[r2SCAN] PtHfSi (Pnma, orthorhombic): shear modulus = 111 GPa, modulus of elasticity = 281 GPa
[r2SCAN] Al3ScO6 (0 1 1) (Pna2_1, orthorhombic) (remark: may be polar): surface formation energy = 1.39 J/m²
[derived from a search for surface states (r²SCAN)] W2GaCuO8 (P2/c, monoclinic): fraction of the bulk semilocal band gap retained at the surface = 100 %
[HSE06] BiWSbO6 (C2): calculated smallest direct band-gap energy E_g,dir = 3.37 eV, calculated band gap with SOC = 2.95 eV
[r²SCAN+rVV10] InY3Se5 (P2_1/m, monoclinic): heat of formation = -1.81 eV per atom
[r2SCAN] SnNi5Si (P4/mmm, tetragonal): shear modulus = 82 GPa, modulus of elasticity = 216 GPa
[r²SCAN+rVV10] La23CmCu23AuBi32 (P1, triclinic): heat of formation = -0.78 eV per atom
[r2SCAN] Sn5Pt3Ge (I-4m2, tetragonal): heat of formation = -0.39 eV per atom
[r²SCAN+rVV10] LiMg10O10HF2 (R-3m, rhombohedral): V/N = 9.2 Å³ per atom
[r2SCAN] Be3GePN5 (P-4), (100) surface: surface formation energy = 3.01 J/m²
[r2SCAN] Pt5RhGe2 (P-1, triclinic): heat of formation = -0.33 eV per atom
[HSE06+D3] orthorhombic bismuth triborate: calculated smallest direct band-gap energy E_g,dir = 5.57 eV, calculated band gap with SOC = 4.42 eV, ρ_calc = 6.51 g/cm^3, formation energy with respect to competing phases = -38 meV atom⁻¹; vs experimental value: BiB3O6 (C2): band gap = 4.55 eV (single crystal); BiB3O6 (C2): density = 4.896 g/cm³
[r2SCAN] Au4PtPd4Hf (Cmmm, orthorhombic): V/N = 16.4 Å³ per atom
[r2SCAN] Sc3LaO5 (0 0 1) (Cmcm, orthorhombic): surface formation energy = 1.14 J/m²
[r²SCAN+rVV10] SnCa2Br6 (R-3m, rhombohedral): V/N = 32.7 Å³ per atom
[r2SCAN] Pd9Ni3Ti4 (P-6m2, hexagonal): V/N = 14.0 Å³ per atom